DFT results

| Crystal | Space group | experiment | Theory | Mean atomic volume [Å3/atom] |
|---|---|---|---|---|
| Ir-Pd-Zn compound IrPd3Zn4 | P4/mmm | - | DFT (PBEsol) | 13.6 |
| MgZrO3 (magnesium zirconium oxide) | R3c | - | DFT (PBEsol) | 11.4 |
| Mg5S4Se | I4/mmm | - | DFT (r2SCAN) | 18.2 |
| NiAsO4 | I4_1md | - | MACE-MPA-0 (machine-learned potential) | 9.7 |
| Fr2VOF5 | I4mm | - | hybrid DFT (HSE06) | 22.4 |
| Ru-Ga compound RuGa2 | Fddd | - | MACE-MPA-0 (machine-learned potential) | 14.4 |
| HfNbPd | P4/nmm | - | DFT (r2SCAN) | 18.1 |
| Ca2SiO4 | C2/c | Ca2SiO4 (P21/c): volume = 12.38 Å³/atom (diffraction) | DFT (r2SCAN) | 13.5 |